DFT results

Calculations on Cs2AgYCl6 (Fm-3m) with RPBE yield an average ε∞ of 3.178, a directionally averaged long-wavelength refractive index of 1.782 and an extraordinary minus ordinary refractive index of 0.000.

Calculations on BaTiO₃ (Amm2) with LDA yield an average ε∞ of 6.300 and a directionally averaged long-wavelength refractive index of 2.510. Experiment gives it a refractive index of 2.395 (orthorhombic, at 589 nm, least principal value). Experiment gives BaTiO3 (P4mm) an electronic permittivity of 5.76 (approximate, square of visible refractive index 2.4).

Calculations on B1 MgS (under +3.6% shear between [001] and [110]) with r²SCAN yield an average ε∞ of 4.903 and a directionally averaged long-wavelength refractive index of 2.214. Measurements on unstrained MgS (B1, Fm-3m) find a refractive index of 2.271 (at 589 nm). Measurements on unstrained MgS (rock salt, Fm-3m) find an electronic permittivity of 5.1.

With PBEsol, we obtain for CsKZnSe₂ (P-4m2) (remark: doubtful) an average ε∞ of 5.949 and a directionally averaged long-wavelength refractive index of 2.439.

Calculations on K₄NaCl₅ (I4/m) with PBE yield an average ε∞ of 2.328, a directionally averaged long-wavelength refractive index of 1.526, an extraordinary minus ordinary refractive index of 0.000 and a frequency of the lowest Γ-point optical mode (negative values denote imaginary frequencies) of -39.11 cm⁻¹.

Calculations on Tl2MoO6 (P-31m) with PBEsol (remark: doubtful) yield an average ε∞ of 9.773 and a directionally averaged long-wavelength refractive index of 3.126.

With PBE, we obtain for NaCl-type NaBr (P = 6 GPa) an average ε∞ of 3.060, a directionally averaged long-wavelength refractive index of 1.749 and an extraordinary minus ordinary refractive index of 0.000. Measurements on NaBr (Fm-3m) at ambient pressure find a refractive index of 1.6412 (at 589.3 nm). Measurements on NaBr (rocksalt, Fm-3m) at ambient pressure find an electronic permittivity of 2.6 (long-wavelength electronic).

With PBE, we obtain for InAg₃Li₄S₄ (P-43m) (remark: doubtful) an average ε∞ of 7.520 and a directionally averaged long-wavelength refractive index of 2.742.